{"formula": "C34H20F4O2", "sg": "P-1, triclinic", "case": "pressurized to 6 GPa", "experimental value": "C34H20F4O2 (P-1) at ambient pressure: volume = 10.09 Å³/atom (93 K, diffraction)", "xc": "rVV10", "remark": "doubtful: the cell isn't fully relaxed", "volume [Å³ per atom]": 8.0}
{"formula": "Ni3CuNb8", "sg": "C2/m, monoclinic", "xc": "DFT-r2SCAN", "volume [Å³ per atom]": 15.5}
{"formula": "Al3Ga4Sb3As4", "sg": "Imm2, orthorhombic", "xc": "revTPSS", "hole mass (harmonic mean over directions) [m_e]": 0.123}
{"formula": "PbCoRh2", "sg": "I4/mmm, tetragonal", "xc": "DFT (LDA)", "bulk modulus [GPa]": 211}
{"formula": "H3Se2", "sg": "P1", "case": "at 1 GPa", "xc": "HSE06+BSE", "binding energy of the lowest direct exciton [eV]": 1.328, "energy of the lowest bright exciton [eV]": 3.305}
{"formula": "Zr3AlO", "sg": "Cmcm", "xc": "HSE12", "computed band gap [eV]": 0.00}
{"formula": "Zr6CSb", "sg": "R-3, rhombohedral", "xc": "DFT (LDA)", "volume [Å³ per atom]": 19.8}
{"formula": "Al3NiCuIrY3", "sg": "P-62m, hexagonal", "xc": "DFT-HSE06", "remark": "doubtful: it includes the strain energy of another functional's geometry", "energy relative to the P-6 order [meV/atom]": -3.570}
{"formula": "Ti4BaO9", "sg": "Pmmn, orthorhombic", "xc": "DFT-HSE06", "computed smallest direct gap [eV]": 4.639}
{"formula": "GaAl3Ru4Fe4Nb4", "sg": "P-43m, cubic", "xc": "PET-OMat-S (machine-learned potential)", "lowest optical phonon at the zone centre (negative if imaginary) [cm⁻¹]": 147.3}
{"formula": "TlAuI4", "sg": "C2/m, monoclinic", "xc": "TASK", "median energy of the optical transitions [eV]": 3.643}
{"formula": "InTe2", "sg": "Cmcm, orthorhombic", "xc": "rVV10", "computed band gap [eV]": 0.00}
{"formula": "Au2Rb2Cs2PAs", "sg": "Pm, monoclinic", "xc": "OFR2", "computed smallest direct gap [eV]": 1.019}
{"formula": "Al2Zn3S5Se", "sg": "R3, rhombohedral", "case": "+3% biaxial strain parallel to (0001), zero out-of-plane strain", "xc": "AM05", "computed smallest direct gap [eV]": 2.144}
{"formula": "Sr4CoAg3", "sg": "R-3m", "xc": "PBEsol+SOC", "remark": "not the ground state", "computed band gap [eV]": 0.00}
{"formula": "Co3TiB2", "sg": "P6/mmm, hexagonal", "xc": "DFT-r2SCAN", "density of states within about 0.2 eV of the Fermi level [states/eV per atom]": 0.463, "spin polarisation near the Fermi level [%]": 15.94, "largest spin moment on one atom [μB]": 0.357}
{"formula": "WNi5Al4", "sg": "P4/mmm", "xc": "DFT-PBEsol", "volume [Å³ per atom]": 11.9}
{"formula": "TiCu2Al", "sg": "Fm-3m", "case": "+1.2% biaxial strain in the (111) plane", "xc": "DFT-HSE06", "density of states within about 0.2 eV of the Fermi level [states/eV per atom]": 0.315, "mean Fermi velocity [10⁵ m/s]": 6.955}
{"formula": "TeAs2", "sg": "P-3m1", "case": "+0.75% uniaxial strain along [1-100]", "xc": "r²SCAN+D3(BJ)", "energy relative to the unstrained cell [meV/atom]": 0.269, "uniaxial stress, positive in tension [GPa]": 0.532}
{"formula": "Cu4AlInS6", "sg": "Cm", "case": "-1% uniaxial strain along [001]", "xc": "DFT-HSE06", "density of states within about 0.4 eV of the Fermi level [states/eV per atom]": 0.405, "energy relative to the unstrained cell [meV/atom]": 0.398, "uniaxial stress, positive in tension [GPa]": -0.659}
{"formula": "CuTi3", "sg": "Pm-3m, cubic", "xc": "DFT-r2SCAN", "lattice constant a [Å]": 3.963, "density [g/cm³]": 5.527, "mean distance to the nearest neighbour [Å]": 2.802}
{"formula": "BaAsTe2F", "sg": "C2/m, monoclinic", "xc": "r²SCAN-L", "remark": "doubtful: the gap is so narrow that the bands may be inverted", "mean electron mass [electron masses]": 0.09}
{"formula": "NICl6", "sg": "P-42_1m, tetragonal", "xc": "HSE06+D3", "computed smallest direct gap [eV]": 2.718}
{"formula": "C6Br4O6Ru2", "sg": "C2/m, monoclinic", "case": "+1.2% shear deformation between [100] and [010]", "xc": "GAM", "remark": "doubtful", "hole mass (harmonic mean over directions) [m_e]": 5.853}
{"formula": "Sn2Li2La3", "sg": "Immm, orthorhombic", "case": "(001) biaxial strain, ε = -2.4%", "xc": "DFT-PBEsol", "volume [Å³ per atom]": 27.6}
{"formula": "Sn4ZnCo2", "sg": "R-3m, rhombohedral", "xc": "HISS", "computed band gap [eV]": 0.00}
{"formula": "Fe3Mn2Ge", "sg": "P6_3/mmc, hexagonal", "xc": "DFT-r2SCAN", "transverse speed of sound in a polycrystal [km/s]": 3.231, "elastic Debye temperature [K]": 450.8}
{"formula": "TiCr2AlC2", "sg": "P63/mmc", "case": "-2% uniaxial strain along [0001]", "xc": "DFT-PBEsol", "net moment [μB per atom]": 0.25}
{"formula": "PdAu4Ag", "sg": "F-43m", "xc": "PBEsol+DMFT", "largest lasting moment of a d shell in the paramagnet [μB]": 0.014, "largest instantaneous moment of a d shell [μB]": 0.531, "mass enhancement of the quasiparticles": 1.008}
{"formula": "Ti4FeNi3", "sg": "P4/mmm", "xc": "TM", "computed band gap [eV]": 0.00}
{"formula": "BS", "sg": "P63/mmc", "xc": "DFT-HSE06", "density of states within about 0.2 eV of the Fermi level [states/eV per atom]": 0.148}
{"formula": "Sb4SSe3Te2", "sg": "R3m", "case": "-3% biaxial strain in the (0001) plane", "xc": "HSE06+D3", "lattice constant a [Å]": 3.945, "lattice constant c [Å]": 60.83, "density [g/cm³]": 6.146, "mean distance to the nearest neighbour [Å]": 2.819, "shortest distance from Se to its first shell of neighbours [Å]": 2.756, "longest distance from Se to its first shell of neighbours [Å]": 2.968}